First-principles data

CuO (space group P42/mmc); PBE+D4 (remark: without LO-TO splitting); top zone-centre optical mode 536 cm^-1 [expt.: CuO (monoclinic (tenorite), C2/c): highest zone-centre phonon = 625 cm⁻¹ (powder, 300 K, Raman spectroscopy)]
BeGeBi2 (space group P3m1); SCAN; electronic DOS in a window of about ±0.2 eV centered on the Fermi energy 0.184 states/eV per atom; Fermi-surface average of vF 5.283 10⁵ m/s
Zn4PdPtLi2 (space group R-3m), -3% uniaxial strain along [11-20]; MACE-MPA-0 (machine-learned potential); elastic strain energy 0.264 meV per atom; uniaxial normal stress (compression negative) 0.268 GPa
TiGe (space group F-43m), on the lattice of SnGe; PET-OMat-S (machine-learned potential) (remark: without LO-TO splitting); top zone-centre optical mode 178 cm^-1